DFT results

Formula & Symmetry & experiment & Theory & Remark & Top optical phonon [cm-1] \\
\hline
LaCuOS & P4/nmm, tetragonal & - & r2SCAN & without LO-TO splitting & 469 \\
TbBi2O4I & P4/mmm, tetragonal & - & r2SCAN & without LO-TO splitting & 534 \\
FePO4 & Pbca & - & r2SCAN+U & without LO-TO splitting & 1174 \\
Pd2O2F3 & C2/c, monoclinic & - & r2SCAN & without LO-TO splitting & 634 \\
VSbO5 & C2/c & - & r2SCAN & without LO-TO splitting & 960 \\
Cr2WF8 & P-1, triclinic & - & r2SCAN+U & without LO-TO splitting & 631 \\
In2W3O12 & Pbcn & - & r2SCAN & without LO-TO splitting & 1032 \\
TiW(PO4)3 & R3c, rhombohedral & - & r2SCAN+U & has imaginary modes; without LO-TO splitting & 1279 \\
PtSe2 & R-3m, rhombohedral & - & r2SCAN+rVV10 & without LO-TO splitting & 235 \\
GaCrSe3 & Pnma & - & r2SCAN & without LO-TO splitting & 293 \\
CaFe2(P2O7)2 & P-1 & - & r2SCAN+U & without LO-TO splitting & 1255 \\
Tl3AsS4 & Pnma & - & r2SCAN+rVV10 & without LO-TO splitting & 410 \\
TmCrO4 & I4122 & - & r2SCAN+U & without LO-TO splitting & 907 \\
δ-Y2S3 & P21/m & - & r2SCAN & without LO-TO splitting & 363 \\
ScZn3P3 & P63/mmc, hexagonal & - & r2SCAN & has imaginary modes; without LO-TO splitting & 389 \\
Mg2Te2O7 & Cm, monoclinic & - & r2SCAN & without LO-TO splitting & 806 \\
LiB(OH)4 & Pbca, orthorhombic & - & r2SCAN & without LO-TO splitting & 3620 \\
Pr2NiO4 & I4/mmm, tetragonal & - & r2SCAN+U & without LO-TO splitting & 709 \\
BaGa2Si2O8 & C2/c, monoclinic & - & r2SCAN & without LO-TO splitting & 1081 \\
Sr2FeAsO6 & Fm-3m, cubic & - & r2SCAN+U & without LO-TO splitting & 771 \\
CaMg6VO8 & P4/mmm, tetragonal & - & r2SCAN+U & without LO-TO splitting & 641 \\
InO & I4/mmm & - & r2SCAN & without LO-TO splitting & 529 \\
AgAl3As2Te2 & P-4m2, tetragonal & - & r2SCAN+rVV10 & without LO-TO splitting & 381 \\
RbCd(CO3)F & P-6m2, hexagonal & highest zone-centre phonon 1442 cm⁻¹ (powder, FTIR absorption in KBr) & r2SCAN & has imaginary modes; without LO-TO splitting & 1471 \\